Computed values

[PBE] rutile titanium dioxide (#136), +3% biaxial strain parallel to (100): atomic volume = 10.9 Å³ per atom; vs lab value: unstrained TiO2 (P42/mnm): volume 10.41 Å³/atom (diffraction)